Crystal	Symmetry	Case	Theory	Result	experiment
rock-salt NaF	Fm-3m	at 1.5 GPa	PBEsol	VRH shear modulus G 34.22 GPa; VRH-averaged elastic modulus E 85.43 GPa; C11 121.3 GPa; C12 24.17 GPa; C44 26.98 GPa	NaF (Fm-3m) at ambient pressure: shear modulus 31.3 GPa (298 K, Hill average of single-crystal elastic constants, ultrasonic), Young's modulus 77 GPa (polycrystal, 298 K), C44 28.99 GPa (4.2 K); NaF (cubic, Fm-3m) at ambient pressure: C11 97 GPa (single crystal, 298 K), C12 24.2 GPa (single crystal, 298 K)
GaAlPSb	P3m1	-	PBEsol	VRH shear modulus G 36.73 GPa; VRH-averaged elastic modulus E 92.97 GPa; C11 122.0 GPa; C12 43.85 GPa; C13 30.94 GPa	-
ordered SrTe0.5Se0.5	P4/mmm	-	PBE	VRH shear modulus G 23.08 GPa; VRH-averaged elastic modulus E 57.04 GPa; highest zone-center phonon frequency of the computed cell 144.2 cm^-1; excess enthalpy over a mechanical mixture of Fm-3m SrSe and Fm-3m SrTe 38.35 meV per atom; polycrystalline Poisson's ratio ν (Hill average) 0.235; longitudinal sound velocity vl (polycrystalline) 3.823 km s⁻¹	-
Al2PN	R3m	-	PET-OMAD-S (machine-learned potential)	VRH shear modulus G 57.81 GPa; VRH-averaged elastic modulus E 148.5 GPa; C11 186.0 GPa; C12 69.34 GPa; C13 65.76 GPa; C33 270.8 GPa	-
stishovite (SiO2)	P42/mnm	-	PBEsol	VRH shear modulus G 211.5 GPa; VRH-averaged elastic modulus E 511.9 GPa; C11 424.9 GPa; C12 200.2 GPa; C13 184.5 GPa; C33 716.3 GPa	shear modulus 220 GPa (stishovite (rutile structure), 298 K, isotropic average), Young's modulus 536.2 GPa (single crystal, Hill average of measured single-crystal constants), C11 453 GPa (stishovite (rutile structure), 298 K), C12 211 GPa (stishovite (rutile structure), 298 K), C13 203 GPa (stishovite (rutile structure), 298 K), C33 762 GPa (single crystal, Brillouin scattering)
ordered Cd0.5Mg0.5Se	P3m1	-	PET-OMAD-S (machine-learned potential)	VRH shear modulus G 12.69 GPa; VRH-averaged elastic modulus E 34.94 GPa; C11 65.42 GPa; C12 42.05 GPa; C13 34.54 GPa; C33 73.29 GPa	-
ordered Zn0.25Cd0.75S	P-43m	-	PBEsol	VRH shear modulus G 20.84 GPa; VRH-averaged elastic modulus E 56.56 GPa; highest zone-center phonon frequency of the computed cell 298.1 cm^-1; excess enthalpy over a mechanical mixture of F-43m ZnS and F-43m CdS 9.951 meV per atom; polycrystalline Poisson's ratio ν (Hill average) 0.357; longitudinal sound velocity vl (polycrystalline) 4.448 km s⁻¹	-
ScAl2N3	I-4m2	-	PET-OMat-S (machine-learned potential)	VRH shear modulus G 77.20 GPa; VRH-averaged elastic modulus E 200.8 GPa; C11 315.3 GPa; C12 54.92 GPa; C13 134.2 GPa; C33 235.2 GPa	-
SnSi3	P-4m2	-0.8% uniaxial strain along [100]	PBEsol	VRH shear modulus G 47.07 GPa; VRH-averaged elastic modulus E 117.5 GPa; strain-induced change in total energy 0.607 meV per atom; uniaxial stress (tension positive) -1.079 GPa; polycrystalline Poisson's ratio ν (Hill average) 0.248; longitudinal sound velocity vl (polycrystalline) 6.203 km s⁻¹	-
L12 TiIr3	Pm-3m	-	PET-OMAD-S (machine-learned potential)	VRH shear modulus G 182.4 GPa; VRH-averaged elastic modulus E 453.9 GPa; C11 467.8 GPa; C12 209.2 GPa; C44 229.8 GPa; polycrystalline Poisson's ratio ν (Hill average) 0.244	-
chalcopyrite Ga0.5In0.5As	-	-	SevenNet-0 (machine-learned potential)	VRH shear modulus G 20.76 GPa; VRH-averaged elastic modulus E 54.41 GPa; C11 71.36 GPa; C12 36.50 GPa; C13 37.17 GPa; C33 66.75 GPa	-
2H-SiC	P6_3mc	at 10 GPa	PBEsol	VRH shear modulus G 190.8 GPa; VRH-averaged elastic modulus E 460.1 GPa; C11 554.0 GPa; C12 146.9 GPa; C13 85.92 GPa	SiC (phase not stated) at ambient pressure: shear modulus 181 GPa (ceramic, 99.99% pure); SiC (phase not stated, 4-layer polytype) at ambient pressure: Young's modulus 428 GPa (ceramic, 298 K, densified with 1.65 wt% Al at 2200 C, mixed 4H/6H/15R polytypes)